Simulation summary

MgB2 (Cmmm) by PBE → density of states within about 0.4 eV of the Fermi level 0.226 states/eV per atom, Drude plasma energy (mean over directions) 7.002 eV, resistivity times mean free path, ρλ (mean over directions) 9.185 10⁻¹⁶ Ω m²; vs expt.: MgB2 (P6/mmm): plasma energy = 6.3 eV (in the basal plane, 295 K, ellipsometry and reflectivity)